Calculated properties

DFT (LDA) predicts that rock-salt strontium selenide [Fm3̄m, #225] (under uniaxial strain of -2.4% in the [110] direction) has a hole mass (harmonic mean over directions) of 0.378 m_e, an energy relative to the unstrained cell of 3.708 meV/atom and a uniaxial stress, positive in tension of -1.707 GPa.
DFT-PBEsol gives rock-salt BaSe [Fm-3m] (at 3 GPa) a hole mass (harmonic mean over directions) of 0.434 m_e, a shear modulus (Hill average) of 25.00 GPa, a Young's modulus (Hill average) of 64.87 GPa, an elastic constant C11 of 126.7 GPa and an elastic constant C12 of 16.78 GPa.
DFT (LDA) gives AsCa₆I₃P₂ [C2/m, #12] a hole mass (harmonic mean over directions) of 0.601 m_e.
DFT-r2SCAN gives cubic cadmium sulfide [F4̄3m, #216] (under an applied pressure of 2 GPa) a hole mass (harmonic mean over directions) of 0.347 m_e. Experiment gives CdS (P63mc) at ambient pressure a hole mass of 0.81 m_e (300 K).
DFT-PBEsol predicts that rutile tin dioxide [P4₂/mnm, #136] has a hole mass (harmonic mean over directions) of 1.415 m_e, a shear modulus (Hill average) of 86.83 GPa, a Young's modulus (Hill average) of 226.1 GPa, an elastic constant C11 of 226.8 GPa and an elastic constant C12 of 162.2 GPa. As measured, SnO2 (P42/mnm) has a shear modulus of 101.8 GPa (single crystal, average of measured elastic constants), a Young's modulus of 230 GPa (typical, dense ceramic), a C11 of 261.7 GPa (cassiterite (rutile structure), 298 K) and a C12 of 177.2 GPa (single crystal).
DFT-PBEsol predicts that Al₄As₃N [I4̄2m, #121] (remark: doubtful) has a hole mass (harmonic mean over directions) of 0.567 m_e.
RPBE gives LaPS₄ [I4̄, #82] a hole mass (harmonic mean over directions) of 0.883 m_e.
WC gives Li₂NaSb [Fm3̄m, #225] a hole mass (harmonic mean over directions) of 0.241 m_e.
DFT-PBE gives rock-salt rubidium fluoride [Fm3̄m, #225] (under an applied pressure of 1 GPa) (remark: doubtful) a hole mass (harmonic mean over directions) of 2.569 m_e.
DFT-PBE gives akimotoite (MgSiO3) [R-3] (at 12 GPa) (remark: doubtful) a hole mass (harmonic mean over directions) of 2.334 m_e.
TASK gives sphalerite (zinc sulfide) (under uniaxial strain of +3% in the [001] direction) a hole mass (harmonic mean over directions) of 0.451 m_e. Measurements on unstrained ZnS (zincblende, F-43m) find a hole mass of 0.59 m_e (300 K).
WC predicts that BLuSe₃ [R3̄c, #167] has a hole mass (harmonic mean over directions) of 0.457 m_e.
optB86b-vdW gives rock-salt strontium sulfide (+1% axial strain along [001] at fixed cross-section) a hole mass (harmonic mean over directions) of 0.523 m_e, an energy relative to the unstrained cell of 0.924 meV/atom and a uniaxial stress, positive in tension of 1.171 GPa.
DFT-PBEsol predicts that InN₂Sc [R3̄m, #166] has a hole mass (harmonic mean over directions) of 0.400 m_e, a shear modulus (Hill average) of 121.3 GPa, a Young's modulus (Hill average) of 301.8 GPa, an elastic constant C11 of 383.7 GPa and an elastic constant C12 of 112.4 GPa.
DFT (LDA) gives C₂HfSi [R3m, #160] (under uniaxial strain of +2% in the [0001] direction) (remark: doubtful) a hole mass (harmonic mean over directions) of 1.178 m_e.
mBJ predicts that β-sodium azide (under uniaxial strain of +3% in the [0001] direction) has a hole mass (harmonic mean over directions) of 3.073 m_e.
DFT-PBE predicts that AlGa₂N₃ [P3m1, #156] (biaxially strained by +2% in the (0001) plane) has a hole mass (harmonic mean over directions) of 0.474 m_e, an energy relative to the unstrained cell of 11.26 meV/atom and a mean in-plane stress, positive in tension of 8.003 GPa.
DFT-PBEsol gives B4P3N [Cm] (remark: doubtful: the gap is so narrow that the bands may be inverted) a hole mass (harmonic mean over directions) of 0.349 m_e.
DFT (LDA) gives AlInN₂ [P3m1, #156] a hole mass (harmonic mean over directions) of 0.432 m_e.
DFT (LDA) gives BaMg₂Sb₂ [P3̄m1, #164] (cell parameters taken from BaMg₂Bi₂) a hole mass (harmonic mean over directions) of 0.213 m_e.
PBE+D3(BJ) gives calcium fluoride [Fm3̄m, #225] (biaxially strained by -1% in the (001) plane) a hole mass (harmonic mean over directions) of 1.942 m_e, an energy relative to the unstrained cell of 1.921 meV/atom and a mean in-plane stress, positive in tension of -1.840 GPa.
DFT-PBEsol gives BrKO₃ [R3m, #160] a hole mass (harmonic mean over directions) of 1.353 m_e.
DFT-PBE predicts that CdF₈Pb₃ [Pm3̄m, #221] has a hole mass (harmonic mean over directions) of 2.444 m_e, a shear modulus (Hill average) of 21.54 GPa, a Young's modulus (Hill average) of 58.81 GPa, a highest zone-centre vibration of the computed cell of 331.4 cm⁻¹, an energy of mixing from PbF2 and CdF2 in the Fm-3m structure of 11.07 meV/atom and a Poisson's ratio (Hill average) of 0.365.
DFT-PBEsol predicts that cadmium metaphosphate [P3̄1m, #162] (remark: doubtful) has a hole mass (harmonic mean over directions) of 1.357 m_e.